crystal	symmetry	system	functional	formation energy from the elements [eV atom⁻¹]	observed
In2Ag2GeSe6	Cc	-	optB86b-vdW	-0.32	-
orthorhombic Fe2CuS3	-	-	rVV10	-0.41	-
Rb2Zn3(SeO3)4	P21/c	-	MS2	-1.24	-
rock-salt LiBr	Fm-3m	on the r2SCAN structure	RPA	-1.78	formation enthalpy = -83.9 kcal/mol, or -1.82 eV/atom (NaCl type, 298 K)
PrAs	Fm-3m	-	r2SCAN-L	-1.68	formation enthalpy = -73.4 kcal/mol (NaCl structure)
Pb2RbBr5	I4/mcm	-	BEEF-vdW	-1.21	-
Cu2CeSi2	I4/mmm	-	r2SCANh	-0.67	-
PtMn	P4/mmm	-	AM05	-0.41	-
CaZn2	Imma	-	B3LYP	-0.37	formation enthalpy = -22.5 kcal/mol (298 K)
delafossite LaCuO2	R-3m	-	PBE+D3	-2.28	-
BiTeCl	P63mc	-	r2SCANh	-0.69	formation enthalpy = -165.2 kJ/mol (298 K, from decomposition vapour pressure data)
α-GeSe	-	-	LAK	-0.16	formation enthalpy = -50.3 kJ/mol (298.15 K, fluorine combustion calorimetry)
Au2Zr	I4/mmm	-	rev-vdW-DF2	-0.64	-
RhSi	P21/c	-	revPBE+D3	-0.97	RhSi (P213): formation enthalpy = -122.17 kJ/mol
SrB4O7	Pmn21	-	BEEF-vdW	-2.58	formation enthalpy = -3332.6 kJ/mol (orthorhombic, 298 K)
L12-ordered IrMn3	-	-	rev-vdW-DF2	-0.20	-